DFT results

[r2SCAN meta-GGA] (10-10)-oriented ZrN surface (P63/mmc), 5.5 Å thick layer: work function = 3.6 eV [experimental value: ZrN (Fm-3m): work function 3.9 eV]
[PW91] (11-20)-oriented Zr2NC surface (R-3m), 4.9 Å thick layer: work function = 2.9 eV
[DFT (PBE)] (010)-oriented Cu5Ni surface (C2/m), 3.8 Å thick layer: work function = 4.7 eV
[DFT (PBE)] (11-20)-oriented PtSrAs surface (P63/mmc), 4.3 Å thick layer: work function = 3.5 eV
[DFT (PBE)] Hf3Zr2TiN6 (C2/m), (100) surface, 4.7 Å film: work function = 3.3 eV
[DFT-LDA] 4Hb-TaSe2 (P63/mmc), sheet, 2 layers (remark: doubtful): work function = 5.8 eV
[DFT (PBE)] (110)-oriented WZrTe8 surface (P422), 9.1 Å thick layer: work function = 4.0 eV
[DFT (PBEsol)] (110)-oriented NiRuHf2 surface (P4/mmm), 8.9 Å thick layer: work function = 4.2 eV
[DFT (PBEsol)] (010)-oriented Pt2Mo-type Ni2V surface, 3.6 Å thick layer: work function = 4.2 eV
[DFT (PBE)] (110)-oriented TiLiO2 surface (P4/mmm), 8.4 Å thick layer: work function = 2.5 eV
[DFT (PBE)] (101)-oriented Ru2LaP2 surface (I4/mmm), 3.8 Å thick layer: work function = 4.5 eV
[r2SCAN meta-GGA] (11-20)-oriented PtRu surface (P-6m2), 6.9 Å thick layer: work function = 5.0 eV
[RPBE] (110)-oriented Co2PdPt surface (Pmmm), 8.7 Å thick layer: work function = 4.9 eV
[DFT (PBEsol)] Nb2TaCN2 (I4mm), (110) surface, 4.4 Å film: work function = 3.4 eV
[RPBE] (001)-oriented simple cubic Ge surface, 13.5 Å thick layer: work function = 4.1 eV [experimental value: Ge (Fd-3m): work function 4.77 eV ((001) face)]
[RPBE] TaNbC2 (C2/m), (100) surface, 11.1 Å film: work function = 3.3 eV
[DFT (PBE)] (001)-oriented Sn4Pt surface (Ccce), 12.8 Å thick layer: work function = 4.1 eV [experimental value: Sn4Pt (orthorhombic Sn4Pt, Ccce): work function 4.7 eV (film, (010) face, photoemission secondary electron cut-off)]
[DFT (PBE)] (100)-oriented RhLaSi3 surface (I4mm), 6.4 Å thick layer: work function = 3.9 eV
[DFT (PBEsol)] (010)-oriented ordered Sc0.75In0.25N surface (C2/m), 4.8 Å thick layer: work function = 3.8 eV
[DFT (PBE)] (001)-oriented ZrAs2 surface (Pnma), 13.5 Å thick layer: work function = 4.2 eV
[DFT (PBEsol)] Zr2Ta3 (R-3m), (0001) surface, 14.6 Å film: work function = 3.1 eV
[RPBE] (110)-oriented L10 CuAu surface, 8.0 Å thick layer: work function = 4.3 eV
[DFT (PBEsol)] SnSb2Te4, neutral Te-on-Sn antisite in a sheet, 28-atom cell: work function = 4.4 eV
[DFT (PBE)] W2Mo (Fmmm), (001) surface, 20.2 Å film: work function = 4.8 eV
[rev-vdW-DF2] (001)-oriented TiN surface, 8.3 Å thick layer: work function = 3.0 eV [experimental value: TiN (Fm-3m): work function 4.7 eV]
[DFT (PBE)] (001)-oriented NbTi2CN2 surface (Immm), 13.7 Å thick layer: work function = 3.2 eV
[rev-vdW-DF2] NbSe2 (P63/mmc), isolated sheet, 2L: work function = 5.8 eV [experimental value: NbSe2 (P63/mmc): work function 5.9 eV]
[DFT (PBE)] (100)-oriented rutile VO2 surface (P42/mnm), 11.3 Å thick layer: work function = 5.6 eV [experimental value: VO2 (P21/c): work function 4.81 eV]
[AM05] ε-Ag3Sn (Pmmn), (100) surface, 7.2 Å film: work function = 4.3 eV
[PBE+D3(BJ)] SnSSe, fluorine at the sulfur position in a sheet, 8.33% F doping (remark: doubtful): work function = 5.2 eV
[DFT-LDA] 1T-TiSe2, isolated sheet, 2L: work function = 5.6 eV
[DFT (PBEsol)] (0001)-oriented SnMn3 surface (P63/mmc), 4.2 Å thick layer: work function = 4.5 eV